Simulation summary

Crystal  Symmetry  Case  Method  Result  observed
ScCoF$_6$  R$\bar{3}$  -  r2SCAN  calculated density 3.428 g/cc; avg. NN distance r$_{NN}$ 1.921 angstrom; a-axis length 5.167 angstrom; c 13.69 angstrom; ⟨d⟩ from the Sc site to its 6 NNs 2.024 angstrom  -
Lu$_5$FeAg$_4$  P4/mmm  -  PBEsol  calculated density 11.02 g/cc; avg. NN distance r$_{NN}$ 2.968 angstrom; a-axis length 3.395 angstrom; c 17.81 angstrom; mean first-shell distance at the Lu site 3.173 angstrom  -
Zr6B3N2  C2/m  -  r2SCAN  calculated density 6.185 g/cc; avg. NN distance r$_{NN}$ 2.326 angstrom; a-axis length 5.872 angstrom; b-axis lattice constant 10.15 angstrom; c 5.815 angstrom; interaxial angle β in the conventional cell 109.6 °  -
AuZnGa2  Cmcm  -  r2SCAN  calculated density 9.597 g/cc; avg. NN distance r$_{NN}$ 2.537 angstrom; a-axis length 3.925 angstrom; b-axis lattice constant 8.928 angstrom; c 7.936 angstrom; ⟨d⟩ from the Au site to its 9 NNs 2.671 angstrom  -
BaLiBi  P63/mmc  -  PBEsol  calculated density 6.090 g/cc; avg. NN distance r$_{NN}$ 3.129 angstrom; a-axis length 4.972 angstrom; c 8.998 angstrom; ⟨d⟩ from the Li site to its 3 NNs 2.870 angstrom  a = 4.992 Å (single crystal, 200 K, single-crystal X-ray diffraction)
Ca6SO2Br6  P-31m  -  r²SCAN+D3(BJ)  calculated density 3.515 g/cc; avg. NN distance r$_{NN}$ 2.662 angstrom; a-axis length 6.711 angstrom; c 9.494 angstrom; ⟨d⟩ from the Br site to its 3 NNs 2.830 angstrom  -
Cd$_3$Y$_3$AgCuZn  P$\bar{6}$  -  r2SCAN  calculated density 7.090 g/cc; avg. NN distance r$_{NN}$ 2.865 angstrom; a-axis length 7.557 angstrom; c 3.982 angstrom; ⟨d⟩ from the Cd site to its 12 NNs 3.137 angstrom  -
TaWB  P4/mbm  -  PBEsol  calculated density 16.31 g/cc; avg. NN distance r$_{NN}$ 2.305 angstrom; a-axis length 5.617 angstrom; c 4.848 angstrom; ⟨d⟩ from the Ta site to its 15 NNs 2.821 angstrom  -
Au9In4  P-43m  +3% biaxial strain in the (001) plane  r2SCAN  calculated density 14.75 g/cc; ε$_{zz}$ (z normal to the (001) plane) -3.610 %  unstrained Au9In4 (Al4Cu9 type, P-43m): density 15.6 g/cm³
SrPbPCl  Pmm2  -  rVV10  calculated density 3.861 g/cc; avg. NN distance r$_{NN}$ 2.780 angstrom; a-axis length 4.226 angstrom; b-axis lattice constant 5.118 angstrom; c 7.184 angstrom; ⟨d⟩ from the Cl site to its 2 NNs 2.821 angstrom  -
hexagonal MnNiSi  -  -  PBEsol  calculated density 7.058 g/cc; avg. NN distance r$_{NN}$ 2.345 angstrom; a-axis length 3.907 angstrom; c 5.045 angstrom; ⟨d⟩ from the Si site to its 11 NNs 2.483 angstrom  a = 4.04, c = 5.38 Å (hexagonal Ni2In type, 1273 K)
Ca$_2$NiPdO$_6$  R$\bar{3}$  R$\bar{3}$ configuration, 100% heteroatomic pairs  HSE06  calculated density 4.796 g/cc; avg. NN distance r$_{NN}$ 1.961 angstrom; a-axis length 5.225 angstrom; c 29.99 angstrom  -
Ta$_3$NbCo$_8$Ga$_4$  Pm$\bar{3}$m  (110)-layered antiferromagnetic order  PBEsol  calculated density 11.41 g/cc; avg. NN distance r$_{NN}$ 2.539 angstrom  -
SrMg$_2$F$_6$  C2/m  -  r2SCAN  calculated density 3.297 g/cc; avg. NN distance r$_{NN}$ 2.006 angstrom; a-axis length 9.888 angstrom; b-axis lattice constant 3.911 angstrom; c 7.324 angstrom; interaxial angle β in the conventional cell 117.1 °  -
HfWS$_3$Se  R3m  -  r²SCAN+D3(BJ)  calculated density 7.270 g/cc; avg. NN distance r$_{NN}$ 2.498 angstrom; a-axis length 3.377 angstrom; c 37.30 angstrom; ⟨d⟩ from the Hf site to its 6 NNs 2.517 angstrom  -
Sr$_2$CPNIBr  Pm  -  r2SCAN  calculated density 3.610 g/cc; avg. NN distance r$_{NN}$ 2.332 angstrom; a-axis length 8.078 angstrom; b-axis lattice constant 4.775 angstrom; c 10.57 angstrom; interaxial angle β in the conventional cell 97.82 °  -